Within DFT-HSE06, TaNbRu2 in Imma is found to have an average volume per atom of 16 Å³ per atom.
Cu3NiMg2 in R-3m, rhombohedral was studied in LAK, where its density of states within about 0.2 eV of the Fermi energy equals 0.342 states/eV per atom.
ordered Ba0.5Sr0.5NiRuGe2 in C222, orthorhombic was studied in DFT-r2SCAN (remark: without LO-TO splitting), where its ω_max(Γ) equals 286 cm⁻¹.
Within SOGGA, V2MgS4 in C2/m, monoclinic is found to have a density of states within about 0.2 eV of the Fermi energy of 0.454 states/eV per atom.
Within DFT-PBEsol, AgPtCd2 in P4/mmm, tetragonal (lattice fixed to that of Mg2PtAg) (remark: doubtful) is found to have a Fermi-surface average of v_F of 7.694 10⁵ m/s.
Within DFT-HSE06, Tl3YAc2Te6 in C2/m, monoclinic (+2% isotropic strain within the (010) plane) is found to have an a of 8.290 Å, a b-axis length of 13.88 Å, a c lattice constant of 8.757 Å, a density ρ of 6.674 g cm⁻³, a nearest-neighbor distance averaged over all atoms of 3.261 Å and a minimum first-shell distance around Te of 3.128 Å.
Within DFT-r2SCAN, ordered AgAlS0.5Te0.5Se in C2, monoclinic (-0.5% isotropic strain within the (001) plane) is found to have a longest Ag–neighbour distance in the first coordination sphere of 2.786 Å and a lattice strain Δd/d_0 of the (001) planes of 0.587 %.
Within DFT-PBEsol, C11b Ni2Ta is found to have an average volume per atom of 13 Å³ per atom. As measured, it has a volume of 13.23 Å³/atom (diffraction).
ordered CaOBr0.5Cl0.5 in C2/m, monoclinic was studied in DFT (LDA), where its ΔH_f equals -2.6 eV per atom.
Within DFT-HSE06, BiCuSrF in P4/nmm, tetragonal is found to have a min. optical phonon freq. at Γ (imag. as negative) of 48.08 cm⁻¹.
SnSrSSe in Pmm2, orthorhombic was studied in DFT-HSE06, where its calculated band gap E_g equals 0.7 eV.
Within DFT-PBEsol, ScSe in P-6m2 is found to have a density of states within about 0.2 eV of the Fermi energy of 1.361 states/eV per atom, a Fermi-surface average of v_F of 2.312 10⁵ m/s, a direction-averaged ω_p of 3.782 eV, a ħω_p,ab of 3.946 eV, a Drude plasma frequency for light polarized along c of 3.429 eV and a directionally averaged resistivity–mean free path product of 10.24 10⁻¹⁶ Ω m².
Within PET-MAD-S 1.6 (machine-learned potential), In4P3As in P3m1 (+0.8% uniaxial strain along [0001]) is found to have an average volume per atom of 26 Å³ per atom.
Within PET-OMAD-S (machine-learned potential), Ca2GeTe3 in P-3m1, trigonal is found to have a ΔH_f of -1.1 eV per atom.
Cd3HgTl4Cl4 in I-42m (-1.2% biaxial strain in the (001) plane) was studied in DFT-r2SCAN, where its lattice strain Δd/d_0 of the (001) planes equals 1.193 %.
Within HSE03, AuK4RbP2 in R-3m, rhombohedral is found to have a min. optical phonon freq. at Γ (imag. as negative) of 43.47 cm⁻¹.
Within mBEEF, CdSbSe3 in R-3, rhombohedral is found to have a m_e* of 0.17 m_0.
4H-silver in P6_3/mmc, hexagonal (+1% isotropic strain within the (0001) plane) was studied in DFT-HSE06 (remark: without LO-TO splitting), where its ω_max(Γ) equals 151 cm⁻¹.
Within rVV10, SnZr2S5Se in P3m1, trigonal (at 2 gigapascals) (remark: without LO-TO splitting) is found to have an ω_max(Γ) of 339 cm⁻¹.
Within r2SCAN+rVV10, CuNiRuTa in Pmmm, orthorhombic (lattice fixed to that of TaRuPtCu) is found to have a net magnetization of 0.0 Bohr magnetons per atom.
rubidium hexafluorotantalate in Fm-3m, cubic was studied in DFT-PBEsol, where its average volume per atom equals 26 Å³ per atom.
GaBP2 in P-4m2, tetragonal was studied in DFT (LDA), where its average volume per atom equals 15 Å³ per atom.
Within PET-MAD-S 1.6 (machine-learned potential), ZnAgPdCa in R3m, rhombohedral is found to have a min. optical phonon freq. at Γ (imag. as negative) of 78.01 cm⁻¹.
Within DFT-r2SCAN, magnesium nitride in R-3c, rhombohedral (uniaxially strained by +1% along [0001]) is found to have an E_strained − E_unstrained of 0.666 meV atom⁻¹ and a uniaxial stress σ (positive in tension) of 1.900 GPa.